- Mg3Cu4Sn [I4/mmm], on the lattice of Mg3Cu4Al: r²SCAN+SOC mean density of states in a window of roughly ±0.2 eV centred on EF 0.234 states/eV per atom
- MnPt3Ni4 [P4/mmm], +1% biaxial strain in the (001) plane, other dimensions held: DFT (PBEsol) (remark: not the ground state) mean density of states in a window of roughly ±0.2 eV centred on EF 1.439 states/eV per atom, spin polarization P close to the Fermi level -24.70 %, largest atomic spin magnetic moment 3.377 μ_B, MCA energy (positive for easy-axis anisotropy) 0.311 meV per atom, magneto-crystalline anisotropy energy (MAE) per volume (positive values favour an easy axis) 3.893 MJ/m³, orbital magnetic moment of the most magnetic element 0.005 μ_B
- TaV5Rh2 [P-4m2, #115], -1% biaxial strain in the (001) plane: PBEsol+SOC (remark: doubtful: the average over energy may be far from the value at the Fermi level itself, and can even change the other way) mean density of states in a window of roughly ±0.2 eV centred on EF 0.846 states/eV per atom
- Ti3V2Cr3 [Immm, #71]: r2SCAN meta-GGA mean density of states in a window of roughly ±0.2 eV centred on EF 1.275 states/eV per atom
- HfMoNiGa5 [Pmm2, #25]: mBEEF mean density of states in a window of roughly ±0.2 eV centred on EF 0.502 states/eV per atom
- Pd4CuAu [C2/m, #12]: WC mean density of states in a window of roughly ±0.2 eV centred on EF 1.400 states/eV per atom
- shandite-type Co3Sn2S2, -1.5% biaxial strain in the (10-10) plane: vdW-DF2 mean density of states in a window of roughly ±0.2 eV centred on EF 0.443 states/eV per atom, spin polarization P close to the Fermi level 48.03 %, largest atomic spin magnetic moment 0.363 μ_B; vs measured: unstrained Co3Sn2S2 (rhombohedral shandite, R-3m): ordered moment 0.3 μB (for Co, earlier transport measurements as cited)
- Pt5CuP [P4/mmm, #123], +1.2% uniaxial strain along [100]: DFT-LDA mean density of states in a window of roughly ±0.2 eV centred on EF 0.768 states/eV per atom, E(ε) − E(0) 0.995 meV per atom, uniaxial normal stress (compression negative) 1.942 GPa
- Ta3Cu5 [P4/mmm, #123], +0.8% biaxial strain in the (001) plane: optB88-vdW mean density of states in a window of roughly ±0.2 eV centred on EF 0.846 states/eV per atom
- Sr5CaCd4 [P4/mmm], +2% biaxial strain in the (001) plane: DFT-LDA mean density of states in a window of roughly ±0.2 eV centred on EF 0.771 states/eV per atom
- Sr4Zn [I4/mmm, #139], +2.4% biaxial strain in the (100) plane, other dimensions held: r2SCAN meta-GGA mean density of states in a window of roughly ±0.2 eV centred on EF 1.046 states/eV per atom, E(ε) − E(0) 7.092 meV per atom, ⟨σ∥⟩ (tension positive) 0.956 GPa
- TaNi4Al5 [P4/mmm], +1.5% biaxial strain in the (001) plane, other dimensions held: HSE06 hybrid DFT mean density of states in a window of roughly ±0.2 eV centred on EF 0.236 states/eV per atom